Simulation summary

[vdW-DF-cx] potassium lead chloride (KPb2Cl5) in P2_1/c (remark: it relaxed far from the starting structure; without LO-TO splitting): ω_max(Γ) = 214 1/cm
[BEEF-vdW] Ca12Al14O33 in I-4 (remark: without LO-TO splitting): ω_max(Γ) = 894 1/cm
[r2SCAN+D4] tetrapotassium hexaniobate (K4Nb6O17) in Pna2_1 (remark: without LO-TO splitting): ω_max(Γ) = 923 1/cm
[r2SCAN] lithium trivanadate (LiV3O8) in P2_1/m (remark: without LO-TO splitting): ω_max(Γ) = 1063 1/cm
[r2SCAN+U] pyrophanite (manganese titanate) in R-3 (remark: without LO-TO splitting): ω_max(Γ) = 676 1/cm [measured: highest zone-centre phonon = 684 cm⁻¹ (ilmenite, ceramic, 300 K, Raman spectroscopy)]
[BLYP] alpha-magnesium (remark: without LO-TO splitting): ω_max(Γ) = 221 1/cm [measured: highest zone-centre phonon = 7.23 THz (hcp, 290 K, Γ3+ mode, from force-constant fit to measured phonon data)]
[r2SCANh] aluminum nitride (AlN) (remark: without LO-TO splitting): ω_max(Γ) = 750 1/cm [measured: AlN (F-43m): highest zone-centre phonon = 646 cm⁻¹ (film, infrared spectroscopic ellipsometry)]
[PBE+U] olivine lithium nickel phosphate (remark: without LO-TO splitting): ω_max(Γ) = 1092 1/cm
[SCAN] wittichenite (BiCu3S3) (remark: without LO-TO splitting): ω_max(Γ) = 355 1/cm [measured: BiCu3S3 (P212121): highest zone-centre phonon = 331 cm⁻¹ (film, Raman)]
[r2SCANh] titanium nitride (TiN) (remark: without LO-TO splitting): ω_max(Γ) = 536 1/cm
[vdW-DF3-opt2] As3Sn4 in R-3m (remark: without LO-TO splitting): ω_max(Γ) = 164 1/cm [measured: As3Sn4 (R3m): highest zone-centre phonon = 178 cm⁻¹ (single crystal, polarized Raman)]
[r2SCAN+rVV10] cubic niobium carbide (remark: without LO-TO splitting): ω_max(Γ) = 519 1/cm [measured: zone-centre TO phonon = 17 THz, or 567 cm⁻¹ (zone-centre optical mode, TO and LO not distinguished)]
[r2SCAN+U] ZnCr2O4 in Fd-3m (remark: without LO-TO splitting): ω_max(Γ) = 687 1/cm [measured: highest zone-centre phonon = 684 cm⁻¹ (cubic normal spinel, powder, 300 K, Raman)]
[r2SCAN+D3] rhombohedral chromium tribromide (remark: D3 may have made this false; without LO-TO splitting): ω_max(Γ) = 305 1/cm [measured: highest zone-centre phonon = 278 cm⁻¹ (rhombohedral BiI3 type, single crystal, Raman spectroscopy)]
[BEEF-vdW] rock-salt rubidium chloride in Fm-3m (remark: without LO-TO splitting): ω_max(Γ) = 104 1/cm [measured: RbCl (Fm-3m): highest zone-centre phonon = 118 cm⁻¹ (film, far-infrared transmission)]
[revPBE] diamond-cubic Ge in Fd-3m (remark: without LO-TO splitting): ω_max(Γ) = 268 1/cm [measured: highest zone-centre phonon = 300.6 cm⁻¹ (diamond, Raman)]
[vdW-DF3-opt2] potassium chromate (K2CrO4) in Pnma (remark: without LO-TO splitting): ω_max(Γ) = 952 1/cm
[HSE06] chalcopyrite zinc tin phosphide in I-42d (remark: without LO-TO splitting): ω_max(Γ) = 361 1/cm
[r2SCAN+D4] 1T-zirconium disulfide in P-3m1 (remark: without LO-TO splitting): ω_max(Γ) = 328 1/cm [measured: highest zone-centre phonon = 332.7 cm⁻¹ (1T trigonal (phase I), powder, Raman scattering)]
[r2SCAN, harmonic] Bi2Mo2O9 in P21/c (remark: without LO-TO splitting): ω_max(Γ) = 922 1/cm
[vdW-DF-cx] sodium chloride (NaCl) (remark: without LO-TO splitting): ω_max(Γ) = 170 1/cm [measured: NaCl (Fm-3m): highest zone-centre phonon = 164 cm⁻¹ (film, far-infrared transmission)]
[RPBE] tetragonal calcium tungstate (remark: without LO-TO splitting): ω_max(Γ) = 883 1/cm [measured: highest zone-centre phonon = 910 cm⁻¹ (spontaneous Raman)]
[B3LYP] Ta2AlC MAX phase in P63/mmc (remark: without LO-TO splitting): ω_max(Γ) = 653 1/cm
[PBE+D3] β-triniobium octabromide (remark: without LO-TO splitting): ω_max(Γ) = 305 1/cm [measured: highest zone-centre phonon = 310 cm⁻¹ (300 K, polarized Raman scattering)]